With HISS, we obtain for Al$_3$ZnBa (I4mm) a lowest zone-centre optic mode frequency (negative when imaginary) of 108.4 1/cm.
Calculations on 1T-tin diselenide ((0001)-plane biaxial strain: +3%, cell clamped out of plane) with HSE12s yield a calculated minimum direct energy gap of 1.350 eV. Experiment gives unstrained SnSe2 (CdI2 type, P-3m1) a smallest direct gap of 1.62 eV (single crystal, 300 K, forbidden direct transitions, optical absorption edge).
Calculations on PbLi$_2$Cl$_4$ (C2/m) with PBEsol yield a V/N of 25.5 Å³ per atom.
With r2SCAN, we obtain for trigonal barium disilicide (P-3m1) (P = 0.5 GPa) a bulk modulus of 57 GPa. Measurements on BaSi2 (Pnma) find a bulk modulus of 27.94 GPa (powder, high-pressure X-ray diffraction).
With r2SCAN, we obtain for Al3NPAs (P3m1) a V/N of 17.6 Å³ per atom.
Calculations on Cd$_2$MgS$_3$ (Immm) with r2SCAN yield a V/N of 19.5 Å³ per atom.
Calculations on ZrGe (zirconium monogermanide) (Fm-3m) with AM05 yield an E$_{form}$ of -0.80 eV/atom.
Calculations on EuCsS$_2$ (P6$_3$/mmc) with SevenNet-l3i5 (machine-learned potential) (remark: without LO-TO splitting) yield a highest-frequency Γ mode without LO–TO splitting of 212 1/cm.
With PBEsol+DMFT, we obtain for Zn$_4$FeMn (P4/mmm) a maximum long-time d-shell magnetic moment in the paramagnetic phase of 3.158 μB and a maximum instantaneous local moment of a d shell of 3.372 μB.
With r2SCAN, we obtain for InAuZr (P-6m2) (remark: doubtful: the cell's symmetry or starting geometry may have kept it from a lower structure) a mean density of states in a window of roughly ±0.4 eV centred on E$_F$ of 0.566 states/eV per atom and a frequency of the highest optical mode at Γ in the computed cell of 198.9 1/cm.
With PBEsol, we obtain for ZnHgMg$_2$Se$_4$ (Pmm2) a Voigt–Reuss–Hill shear modulus of 17.03 GPa, a polycrystalline Young's modulus (Hill) of 46.06 GPa, a frequency of the highest optical mode at Γ in the computed cell of 286.6 1/cm, a VRH Poisson's ratio of 0.352, a longitudinal acoustic velocity (polycrystalline average) of 3.839 km/s and a polycrystalline transverse sound velocity of 1.832 km/s.
Calculations on Sn$_5$Mg (Cmmm) with PBEsol yield a bulk modulus of 53 GPa.
With r2SCAN, we obtain for ZnBa$_2$SeO$_6$ (Fm-3m) ((001)-plane biaxial strain: +2.4%, cell clamped out of plane) an average nearest-neighbor distance ⟨d$_{NN}$⟩ of 2.079 Å, a d$_{min}$(Ba–first shell) of 2.861 Å and a longest Ba–neighbour distance in the first coordination sphere of 2.889 Å.
Calculations on NaH$_3$N$_3$C$_3$O$_3$Cl (R3m) ((0001)-plane biaxial strain: -2.25%, cell clamped out of plane) with r²SCAN+D4 yield an average high-frequency dielectric constant of 2.378, an isotropically averaged refractive index n(λ → ∞) of 1.542 and a linear birefringence (e-ray index minus o-ray index) of -0.240.
With SevenNet-l3i5 (machine-learned potential), we obtain for AlNiCoNb (F-43m) (uniaxially strained by +2% along [111], zero transverse strain) (remark: without LO-TO splitting) a highest-frequency Γ mode without LO–TO splitting of 255 1/cm.
With r2SCAN, we obtain for L12 FeNi$_3$ (Pm-3m) ((001)-plane biaxial strain: -1.2%) a density of 8.974 g/cm^3, an average nearest-neighbor distance ⟨d$_{NN}$⟩ of 2.455 Å, a d$_{min}$(Ni–first shell) of 2.455 Å, a longest Ni–neighbour distance in the first coordination sphere of 2.486 Å and a lattice strain Δd/d$_0$ of the (001) planes of 1.325 %.